First-principles data

crystal & symmetry & case & theory & remark & result & measured \\
\hline
Sr2FeO3Cl & P4/nmm & - & DFT (r2SCAN) & - & lattice constant a 3.938 Å; lattice constant c 14.35 Å & a = 3.924, c = 14.298 Å (diffraction) \\
CoNi2Al2 & I4/mmm & (001)-oriented surface, 21.5 Å slab & hybrid DFT (HSE06) & - & computed band gap 0.0 eV & - \\
Ba2PbF6 & Immm & - & PET-MAD-S 1.6 (machine-learned potential) & - & lowest optical phonon at the zone centre (negative if imaginary) 32.45 cm⁻¹ & - \\
V2Ru2Ga & Cmcm & - & optB86b-vdW & doubtful: it includes the strain energy of another functional's geometry & formation energy -0.3 eV/atom & - \\
Ca2Nb2O7 & Fd-3m & Ba substituting for Nb, 1 in 8 & DFT (PBEsol) & - & substitution energy 7.6 eV & - \\
MnPdPt4 & C2/m & - & DFT (r2SCAN) & not the ground state & density of states within about 0.4 eV of the Fermi level 1.031 states/eV per atom; spin polarisation near the Fermi level 12.26 %; shear modulus (Hill average) 68.77 GPa; Young's modulus (Hill average) 186.9 GPa; largest spin moment on one atom 4.189 μB; energy of mixing from MnPt5 and MnPd5 in the C2/m structure 2.897 meV/atom & - \\
Na2InGaSe4 & I-4 & (100)-oriented surface, 10.1 Å slab & hybrid DFT (HSE06) & - & ionization potential 5.9 eV & - \\
Fr2SnI4 & I4/mmm & - & DFT (r2SCAN) & - & computed smallest direct gap 1.138 eV & - \\
Ta4W5 & I4/mmm & - & PET-OMAD-S (machine-learned potential) & - & lowest optical phonon at the zone centre (negative if imaginary) 95.04 cm⁻¹ & - \\
MnV2O4 & I41/amd & - & r²SCAN+rVV10 & not the ground state; doubtful: the cells may differ in a second way, such as a distortion that only some of them made, so their differences needn't come from the stated change & density of states within about 0.4 eV of the Fermi level 0.567 states/eV per atom & - \\
ZrNi4Ga & F-43m & V_{Zr}^0 center, supercell size: 24 atoms & OFR2 & - & density of states within about 0.4 eV of the Fermi level 0.798 states/eV per atom & - \\
MgZrRhIn & F-43m & (110)-oriented surface, 9.3 Å slab & sX-LDA & doubtful: it includes the strain energy of another functional's geometry & surface energy 1.5 J/m2 & - \\